DFT results

Cs5AuP2 in R-3m by r2SCAN+rVV10 → volume 36.8 Å³/atom
iron(II) oxide in I-4m2, no. 119 by r2SCAN+rVV10 → volume 11.5 Å³/atom; vs experiment: FeO (R-3m): volume 10.07 Å³/atom (8 K, diffraction)
Li₄Fe₄MoO₁₀ in C2/m, no. 12 by r2SCAN+U → volume 9.7 Å³/atom
RbBrCl2 in I4/mcm by DFT (r2SCAN) → volume 33.4 Å³/atom
Sr₂CdP₂ in Cmc2₁, no. 36 by hybrid DFT (HSE06) → volume 27.1 Å³/atom
Tb2S3 in Cmcm by DFT (r2SCAN) → volume 23.1 Å³/atom
NaCrO(SO₄) in C2/c, no. 15 by DFT (r2SCAN) → volume 11.1 Å³/atom
Mg₃Zr in Pm-3m, no. 221 by DFT (r2SCAN) → volume 22.1 Å³/atom
Sr₂Mg(BO₃)₂ in C2/m, no. 12 by DFT (r2SCAN) → volume 11.3 Å³/atom; vs experiment: volume 11.35 Å³/atom (113 K, diffraction)
Sr2LaSbO6 in P21/c by DFT (r2SCAN) → volume 15.1 Å³/atom
Lu₂HfOs₅Si₂ in P4/mbm, no. 127, no spin by DFT-PBE → volume 16.6 Å³/atom
nickel orthovanadate in Cmce, no. 64 by r2SCAN+rVV10 → volume 10.4 Å³/atom; vs experiment: volume 10.70 Å³/atom (diffraction)
GdAu₂ in P6/mmm, no. 191 by DFT (r2SCAN) → volume 22.0 Å³/atom
Ac4Te5S in Pmc21 by r2SCAN+rVV10 → volume 35.7 Å³/atom
Li₅Co₂MnO₈ in C2/m, no. 12 by r2SCAN+U → volume 8.1 Å³/atom
Rb2CuInCl6 in Fm-3m by r2SCAN+rVV10 → volume 25.2 Å³/atom
CrMoSb₂O₆ in R3, no. 146 by DFT (r2SCAN) → volume 15.9 Å³/atom
lithium calcium borate in P-6, no. 174 by DFT (r2SCAN) → volume 11.3 Å³/atom; vs experiment: LiCaBO3 (Pbca): volume 10.30 Å³/atom (diffraction)
lutetium tantalate in Pnc2, no. 30 by r2SCANh → volume 12.4 Å³/atom; vs experiment: LuTaO4 (P2/c): volume 11.92 Å³/atom (diffraction)
TlGaF₆ in R-3, no. 148 by DFT (r2SCAN) → volume 13.3 Å³/atom
CsNaCaSiO₄ in I-4, no. 82 by DFT (r2SCAN) → volume 16.2 Å³/atom
lead(II) oxide in Pmn2₁, no. 31 by r2SCAN+rVV10 → volume 18.8 Å³/atom; vs experiment: PbO (P4/nmm): volume 19.65 Å³/atom (30 K, diffraction)
antifluorite magnesium stannide in Fm-3m, no. 225 by DFT-PBE → volume 26.4 Å³/atom; vs experiment: volume 25.80 Å³/atom (diffraction)
Sr₂LuTa₃O₁₁ in P6₃/m, no. 176 by hybrid DFT (HSE06) → volume 12.6 Å³/atom
Cu₅Fe₃O₆Cl₂ in I-43m, no. 217 by DFT (r2SCAN) → volume 12.9 Å³/atom
NaAu₂Si₂ in I4/mmm, no. 139 by DFT (r2SCAN) → volume 18.7 Å³/atom
V₃Sb₂ in C2/m, no. 12 by DFT (r2SCAN) → volume 18.7 Å³/atom
B1 hafnium nitride by DFT-PBE → volume 11.8 Å³/atom; vs experiment: volume 11.53 Å³/atom (diffraction)
Cs2NiO3 in Cmme by r2SCAN+rVV10 → volume 21.6 Å³/atom
Cu₂IO₆ in P4₂/mnm, no. 136 by r2SCAN+rVV10 → volume 10.4 Å³/atom
calcium metatantalate in P2/c, no. 13 by DFT (r2SCAN) → volume 13.0 Å³/atom; vs experiment: CaTa2O6 (Pnma): volume 12.41 Å³/atom (diffraction)
CoTcCl₆ in C2/c, no. 15 by r2SCAN+U → volume 24.9 Å³/atom